{"compound": "zinc-blende GaAs", "space_group": "F-43m", "system": "+2% uniaxial strain along [111], other dimensions held", "method": "GW (G₀W₀@PBE)", "theoretical smallest valence-to-conduction band gap at the same k-point [eV]": 0.756, "measured": "unstrained GaAs (F-43m): band gap 1.42 eV (296 K, photoluminescence peak)"}
{"compound": "ZrSnS3Se", "space_group": "P3m1, #156", "system": "biaxial ε∥ = -0.75%, (0001) plane", "method": "HSE06@PBE", "theoretical smallest valence-to-conduction band gap at the same k-point [eV]": 2.180}
{"compound": "AgLiClBr", "space_group": "P3m1, #156", "system": "biaxial ε∥ = +1%, (10-10) plane", "method": "HSE06@PBE", "theoretical smallest valence-to-conduction band gap at the same k-point [eV]": 3.356}
{"compound": "yttrium aluminum oxide YAlO3", "space_group": "Imma, #74", "system": "under uniaxial strain of -2.25% in the [100] direction", "method": "PBEsol", "theoretical smallest valence-to-conduction band gap at the same k-point [eV]": 4.350}
{"compound": "lead titanium oxide PbTiO3", "space_group": "Amm2, #38", "method": "PW91", "theoretical smallest valence-to-conduction band gap at the same k-point [eV]": 2.187}
{"compound": "Sb2S3", "system": "sheet", "method": "SCAN", "theoretical smallest valence-to-conduction band gap at the same k-point [eV]": 1.181}
{"compound": "GeTiO4", "space_group": "P21/c", "system": "on the lattice of GeSiO4", "method": "PBE", "theoretical smallest valence-to-conduction band gap at the same k-point [eV]": 2.002}
{"compound": "ilmenite CdSnO3", "system": "under uniaxial strain of +2.4% in the [0001] direction", "method": "LDA", "theoretical smallest valence-to-conduction band gap at the same k-point [eV]": 1.037, "measured": "unstrained CdSnO3 (ilmenite, R-3): band gap 3.07 eV"}
{"compound": "PbSnSSe", "space_group": "R3m", "method": "HSE06", "theoretical smallest valence-to-conduction band gap at the same k-point [eV]": 0.445}
{"compound": "PtSSe", "system": "two-dimensional structure", "method": "WC", "theoretical smallest valence-to-conduction band gap at the same k-point [eV]": 1.607}
{"compound": "ZnGeN2", "space_group": "P21/c", "system": "+2% uniaxial strain along [100]", "method": "HSE06@PBE", "theoretical smallest valence-to-conduction band gap at the same k-point [eV]": 2.722, "measured": "unstrained ZnGeN2 (Pna21): band gap 3.4 eV (direct)"}
{"compound": "ordered Hf0.5Ti0.5O2", "space_group": "P-4m2, #115", "system": "using the HfZrO4 cell parameters", "method": "revPBE", "theoretical smallest valence-to-conduction band gap at the same k-point [eV]": 2.267}